{"formula": "rhombohedral V3W2", "sg": "R-3m, No. 166", "xc": "LAK", "density of states within about 0.2 eV of the Fermi level [states/eV per atom]": 1.034}
{"formula": "chalcopyrite-type ZnGeP2", "case": "+1% [110] uniaxial strain", "xc": "DFT (r2SCAN)", "volume [Å³ per atom]": 20.0, "expt.": "unstrained ZnGeP2 (I-42d): volume 20.05 Å³/atom (diffraction)"}
{"formula": "orthorhombic TaTi3C2Ge2", "sg": "Pmm2, No. 25", "xc": "MS0", "formation energy [eV per atom]": -0.32}
{"formula": "tetragonal CsKOsO4", "sg": "I-4, No. 82", "xc": "MACE-MPA-0 (machine-learned potential)", "elastic constant C44 [GPa]": 1.28, "Poisson's ratio (Hill average)": 0.415, "longitudinal speed of sound in a polycrystal [km/s]": 2.454, "transverse speed of sound in a polycrystal [km/s]": 0.937, "elastic Debye temperature [K]": 105.8}
{"formula": "Pb5MgSe3Te3", "sg": "P3m1", "xc": "DFT (PBEsol)", "formation energy [eV per atom]": -0.53}
{"formula": "hexagonal close-packed Al", "case": "+1.6% [0001] uniaxial strain", "xc": "r2SCAN+D3(BJ)", "remark": "doubtful: the k-mesh, or the interpolation on it, may be too coarse", "volume [Å³ per atom]": 15.8, "expt.": "unstrained Al (Fm-3m): volume 16.41 Å³/atom (diffraction)"}
{"formula": "cubic MnAg3", "sg": "Pm-3m, No. 221", "xc": "SCAN+rVV10", "remark": "not the ground state", "net magnetic moment [μB per atom]": 1.11}
{"formula": "hexagonal Rb2NaBi", "sg": "P63/mmc, No. 194", "xc": "DFT (r2SCAN)", "elastic Debye temperature [K]": 134.0}
{"formula": "Ga6AlN3As4", "sg": "Imm2", "case": "+1.12% shear strain between [010] and [001]", "xc": "DFT (r2SCAN)", "mean distance to the nearest neighbour [Å]": 2.200, "shortest distance from As to its first shell of neighbours [Å]": 2.371, "longest distance from As to its first shell of neighbours [Å]": 2.395}
{"formula": "trigonal Ge2Sb2Se5", "sg": "P-3m1, No. 164", "case": "-1% [1-100] uniaxial strain", "xc": "rev-vdW-DF2", "theoretical band gap [eV]": 0.00}
{"formula": "rhombohedral Cs3Rb2CuBiSb", "sg": "R3m, No. 160", "xc": "DFT (r2SCAN)", "formation energy [eV per atom]": -0.47}
{"formula": "LaMnO3", "sg": "Pm-3m", "xc": "DFT (r2SCAN)", "density [g/cm³]": 6.777, "mean distance to the nearest neighbour [Å]": 2.111, "lattice constant a [Å]": 3.899, "mean distance from the Mn site to its 6 nearest neighbours [Å]": 1.949, "expt.": "LaMnO3 (pseudocubic distorted perovskite, Pnma): density 6.89 g/cm³ (calculated from crystal structure)"}
{"formula": "cubic VAu3", "sg": "Pm-3m, No. 221", "xc": "PBEsol+DMFT", "largest lasting moment of a d shell in the paramagnet [μB]": 3.334, "largest instantaneous moment of a d shell [μB]": 3.487}
{"formula": "trigonal C6H10O3", "sg": "P32, No. 145", "case": "under 6 GPa", "xc": "r2SCAN+D3(BJ)", "lattice constant a [Å]": 8.808, "lattice constant c [Å]": 5.646, "density [g/cm³]": 1.709, "mean distance to the nearest neighbour [Å]": 1.123, "shortest distance from O to its first shell of neighbours [Å]": 0.982, "longest distance from O to its first shell of neighbours [Å]": 1.454, "expt.": "C6H10O3 (P32) at ambient pressure: a = 9.834, c = 5.995 Å (180 K, diffraction)"}
{"formula": "hcp Cu", "xc": "DFT (r2SCAN)", "remark": "without LO-TO splitting", "highest zone-center phonon frequency [cm⁻¹]": 255}
{"formula": "Li3SbSSe3", "sg": "R3m", "xc": "DFT (r2SCAN)", "remark": "without LO-TO splitting", "highest zone-center phonon frequency [cm⁻¹]": 412}
{"formula": "Sn2TeSe6", "sg": "P-31m", "case": "on the lattice of Sn2TeS6", "xc": "r2SCAN+D3(BJ)", "density of states within about 0.2 eV of the Fermi level [states/eV per atom]": 0.045, "shear modulus (Hill average) [GPa]": 25.87, "Young's modulus (Hill average) [GPa]": 68.05, "elastic constant C11 [GPa]": 129.2, "elastic constant C12 [GPa]": 55.38, "elastic constant C13 [GPa]": 35.18}
{"formula": "rhombohedral Cd2InSbO6", "sg": "R3, No. 146", "case": "+0.75% [0001] uniaxial strain", "xc": "sX-LDA", "theoretical smallest direct gap [eV]": 2.225}
{"formula": "tetragonal RhSn2", "sg": "I4/mcm, No. 140", "case": "ε_biax = -1% in the (001) plane", "xc": "AM05", "density of states within about 0.2 eV of the Fermi level [states/eV per atom]": 0.408}
{"formula": "hexagonal RbYbSe2", "sg": "P63/mmc, No. 194", "xc": "DFT (PBEsol)", "remark": "4f levels left out", "hole mass (harmonic mean over directions) [m_e]": 0.468, "shear modulus (Hill average) [GPa]": 25.19, "Young's modulus (Hill average) [GPa]": 62.69, "elastic constant C11 [GPa]": 74.80, "elastic constant C12 [GPa]": 25.28}
{"formula": "rhombohedral SrPtBr6", "sg": "R-3m, No. 166", "xc": "r2SCAN+D3(BJ)", "remark": "doubtful", "mean electron effective mass [electron masses]": 0.27}
{"formula": "cubic SrPt4Sn", "sg": "F-43m, No. 216", "xc": "PET-OMAD-S (machine-learned potential)", "formation energy [eV per atom]": -0.57}
{"formula": "cubic NaMoF6", "sg": "Fm-3m, No. 225", "xc": "PET-OMat-S (machine-learned potential)", "volume [Å³ per atom]": 19.0, "expt.": "volume 17.19 Å³/atom (diffraction)"}
{"formula": "Pb4TiRuO8", "sg": "Cmmm", "xc": "r2SCAN-L", "net magnetic moment [μB per atom]": 0.14}